{"compound": "Lu5TiZn6", "space_group": "Immm, #71", "system": "at the lattice parameters of Y5TiZn6", "method": "DFT-PBEsol", "net magnetic moment μ [μ_B/atom]": 0.08}
{"compound": "Fe3CoNi4", "space_group": "P4/mmm, #123", "method": "N12", "net magnetic moment μ [μ_B/atom]": 1.44}
{"compound": "TbPtAs", "space_group": "F-43m, #216", "method": "DFT-HSE06", "net magnetic moment μ [μ_B/atom]": 2.00}
{"compound": "MoNi3", "space_group": "R-3m, #166", "system": "at the lattice parameters of MoPd3", "method": "DFT-PBEsol", "remark": "doubtful: two programs disagree under PBEsol", "net magnetic moment μ [μ_B/atom]": 0.33}
{"compound": "Fe6BSi2", "space_group": "P-62m, #189", "system": "-1.5% biaxial strain parallel to (0001)", "method": "DFT-r2SCAN", "net magnetic moment μ [μ_B/atom]": 1.48}
{"compound": "CrSO4", "space_group": "C2/c, #15", "method": "DFT-HSE06", "net magnetic moment μ [μ_B/atom]": 0.67}
{"compound": "UCu2Si2", "space_group": "P4/nmm, #129", "system": "(100) biaxial strain, ε∥ = +3%, ε⊥ = 0", "method": "DFT-PBEsol", "net magnetic moment μ [μ_B/atom]": 0.46, "experiment": "unstrained UCu2Si2 (I4/mmm): saturation moment per atom = 0.31 μB (single crystal, 4.2 K, magnetisation)"}
{"compound": "Na2FeRuS6", "space_group": "R-3, #148", "method": "TM", "net magnetic moment μ [μ_B/atom]": 0.25}
{"compound": "CrS2", "space_group": "C2/m, #12", "system": "at the lattice parameters of TiS2", "method": "DFT-HSE06", "net magnetic moment μ [μ_B/atom]": 0.71}
{"compound": "RuCo", "space_group": "Pmma, #51", "system": "at the lattice parameters of RuIr", "method": "BLYP", "net magnetic moment μ [μ_B/atom]": 0.72}
{"compound": "Fe6TlSn", "space_group": "P4/mmm", "system": "spins alternating (100) planes", "method": "BEEF-vdW", "net magnetic moment μ [μ_B/atom]": 0.10}
{"compound": "Fe3Cu4", "space_group": "R3, #146", "system": "+1.5% biaxial strain parallel to (10-10)", "method": "DFT-PBEsol", "net magnetic moment μ [μ_B/atom]": 1.02}